| crystal | space group | case | functional | result | measured |
|---|---|---|---|---|---|
| HfZrNb2O8 | Cm | - | MACE-MPA-0 (machine-learned potential) | Hill shear modulus 34.31 GPa; E_Hill 95.08 GPa; ν_H 0.386; polycrystalline longitudinal elastic wave velocity v_l 5.633 km s⁻¹; v_t (polycrystal) 2.429 km s⁻¹; Debye characteristic temperature from elastic data 339.9 K | - |
| Li2VOsO6 | R3 | - | MACE-MPA-0 (machine-learned potential) | Hill shear modulus 67.77 GPa; E_Hill 172.7 GPa; elastic stiffness coefficient c11 216.5 GPa; elastic stiffness coefficient c12 78.78 GPa; elastic stiffness coefficient c13 89.48 GPa; elastic stiffness coefficient c33 197.0 GPa | - |
| half-Heusler YPdBi | - | - | revPBE | Hill shear modulus 35.32 GPa; E_Hill 91.34 GPa; elastic stiffness coefficient c11 117.0 GPa; elastic stiffness coefficient c12 51.95 GPa; elastic stiffness coefficient c44 37.33 GPa; ν_H 0.293 | - |
| Sc2HfSiO7 | Cm | - | SevenNet-l3i5 (machine-learned potential) | Hill shear modulus 43.84 GPa; E_Hill 117.5 GPa; ν_H 0.340; polycrystalline longitudinal elastic wave velocity v_l 6.260 km s⁻¹; v_t (polycrystal) 3.079 km s⁻¹; Debye characteristic temperature from elastic data 434.1 K | - |
| ordered Ti0.5Hf0.5S2 | P3m1 | - | PET-OMAD-S+D3(BJ) (machine-learned potential) | Hill shear modulus 28.04 GPa; E_Hill 70.27 GPa; elastic stiffness coefficient c11 135.3 GPa; elastic stiffness coefficient c12 29.29 GPa; elastic stiffness coefficient c13 16.37 GPa; elastic stiffness coefficient c33 63.93 GPa | - |
| B3Al4NAs6 | R3m | - | PET-OMAD-S+D3(BJ) (machine-learned potential) | Hill shear modulus 42.30 GPa; E_Hill 110.6 GPa; elastic stiffness coefficient c11 146.3 GPa; elastic stiffness coefficient c12 54.51 GPa; elastic stiffness coefficient c13 59.86 GPa; elastic stiffness coefficient c33 241.1 GPa | - |
| AlBAsSb | R3m | - | PET-OMAD-S (machine-learned potential) | Hill shear modulus 48.16 GPa; E_Hill 120.2 GPa; elastic stiffness coefficient c11 147.9 GPa; elastic stiffness coefficient c12 46.09 GPa; elastic stiffness coefficient c13 37.15 GPa; elastic stiffness coefficient c33 181.6 GPa | - |
| In3Li5O4 | C2/m | - | SevenNet-0 (machine-learned potential) | Hill shear modulus 19.42 GPa; E_Hill 50.76 GPa | - |
| PtAgCu2 | C2/m | - | SevenNet-0 (machine-learned potential) | Hill shear modulus 37.05 GPa; E_Hill 102.0 GPa; ν_H 0.376; polycrystalline longitudinal elastic wave velocity v_l 3.901 km s⁻¹; v_t (polycrystal) 1.737 km s⁻¹; Debye characteristic temperature from elastic data 239.1 K | - |
| TiAg3 | Pm-3m | - | MACE-MPA-0 (machine-learned potential) | Hill shear modulus 19.97 GPa; E_Hill 55.57 GPa; elastic stiffness coefficient c11 95.18 GPa; elastic stiffness coefficient c12 79.87 GPa; elastic stiffness coefficient c44 37.12 GPa; ν_H 0.391 | - |
| Sc3InN4 | Cmmm | - | DFT (PBEsol) | Hill shear modulus 136.6 GPa; E_Hill 335.2 GPa; ν_H 0.227; polycrystalline longitudinal elastic wave velocity v_l 8.388 km s⁻¹; v_t (polycrystal) 4.986 km s⁻¹ | - |
| CdO | Fm-3m | - | DFT (PBEsol) | Hill shear modulus 48.26 GPa; E_Hill 130.4 GPa; elastic stiffness coefficient c11 214.7 GPa; elastic stiffness coefficient c12 111.8 GPa; elastic stiffness coefficient c44 46.26 GPa; ν_H 0.351 | - |
| SrY2CoO5 | Immm | - | PET-OMat-S (machine-learned potential) | Hill shear modulus 54.25 GPa; E_Hill 139.9 GPa; ν_H 0.290; polycrystalline longitudinal elastic wave velocity v_l 5.779 km s⁻¹; v_t (polycrystal) 3.144 km s⁻¹; Debye characteristic temperature from elastic data 437.5 K | - |
| Zr3CN2 | I4/mmm | - | MACE-MPA-0 (machine-learned potential) | Hill shear modulus 166.4 GPa; E_Hill 409.4 GPa; elastic stiffness coefficient c11 466.5 GPa; elastic stiffness coefficient c12 168.0 GPa; elastic stiffness coefficient c13 118.9 GPa; elastic stiffness coefficient c33 529.8 GPa | - |
| HfNb3O8 | Pmmm | - | MACE-MPA-0 (machine-learned potential) | Hill shear modulus 71.64 GPa; E_Hill 193.7 GPa; ν_H 0.352; polycrystalline longitudinal elastic wave velocity v_l 6.933 km s⁻¹; v_t (polycrystal) 3.316 km s⁻¹; Debye characteristic temperature from elastic data 479.3 K | - |
| β-Co | - | - | EAM (force field) | Hill shear modulus 59.92 GPa; E_Hill 161.5 GPa; elastic stiffness coefficient c11 213.5 GPa; elastic stiffness coefficient c12 157.5 GPa; elastic stiffness coefficient c44 99.09 GPa; ν_H 0.347 | Young's modulus 199.7 GPa (β (fcc), 298 K), C11 225 GPa (298 K), C12 160 GPa (298 K), C44 92 GPa (298 K), Poisson's ratio 0.337 (β (fcc), 298 K); Co (hcp, P63/mmc): shear modulus 76.4 GPa |
| CsSnBr3 | Pm-3m | at the lattice parameters of CsSnI3 | PET-OMat-S (machine-learned potential) | Hill shear modulus 5.07 GPa; E_Hill 12.15 GPa; elastic stiffness coefficient c11 15.44 GPa; elastic stiffness coefficient c12 2.34 GPa; elastic stiffness coefficient c44 4.27 GPa; ν_H 0.198 | - |
| InGaAlSb3 | P3m1 | - | PET-OMat-S (machine-learned potential) | Hill shear modulus 22.39 GPa; E_Hill 57.05 GPa; elastic stiffness coefficient c11 74.60 GPa; elastic stiffness coefficient c12 27.17 GPa; elastic stiffness coefficient c13 22.78 GPa; elastic stiffness coefficient c33 84.05 GPa | - |
| HgCdSTe | P-4m2 | - | MACE-MPA-0 (machine-learned potential) | Hill shear modulus 13.06 GPa; E_Hill 35.14 GPa; elastic stiffness coefficient c11 60.57 GPa; elastic stiffness coefficient c12 20.25 GPa; elastic stiffness coefficient c13 32.79 GPa; elastic stiffness coefficient c33 48.31 GPa | - |
| Co6SnGeSi | P-6 | - | MACE-MPA-0 (machine-learned potential) | Hill shear modulus 44.67 GPa; E_Hill 122.2 GPa; elastic stiffness coefficient c11 203.8 GPa; elastic stiffness coefficient c12 128.5 GPa; elastic stiffness coefficient c13 136.7 GPa; elastic stiffness coefficient c33 182.4 GPa | - |
| PdPtSi | P-62m | - | PET-OMat-S (machine-learned potential) | Hill shear modulus 52.11 GPa; E_Hill 143.2 GPa; elastic stiffness coefficient c11 268.1 GPa; elastic stiffness coefficient c12 189.0 GPa; elastic stiffness coefficient c13 153.2 GPa; elastic stiffness coefficient c33 207.8 GPa | - |
| K2AgBr3 | P-3m1 | - | PET-MAD-S 1.6 (machine-learned potential) | Hill shear modulus 7.47 GPa; E_Hill 20.16 GPa; elastic stiffness coefficient c11 29.56 GPa; elastic stiffness coefficient c12 19.54 GPa; elastic stiffness coefficient c13 17.78 GPa; elastic stiffness coefficient c33 30.51 GPa | - |
| InAlPSb | Pmm2 | on the lattice of InGaPSb | DFT (PBEsol) | Hill shear modulus 29.39 GPa; E_Hill 75.96 GPa; ν_H 0.292; polycrystalline longitudinal elastic wave velocity v_l 4.690 km s⁻¹; v_t (polycrystal) 2.540 km s⁻¹ | - |
| Fe3Co2Pt | P4/mmm | - | MACE-MPA-0 (machine-learned potential) | Hill shear modulus 61.01 GPa; E_Hill 165.5 GPa; elastic stiffness coefficient c11 274.8 GPa; elastic stiffness coefficient c12 102.9 GPa; elastic stiffness coefficient c13 199.1 GPa; elastic stiffness coefficient c33 238.8 GPa | - |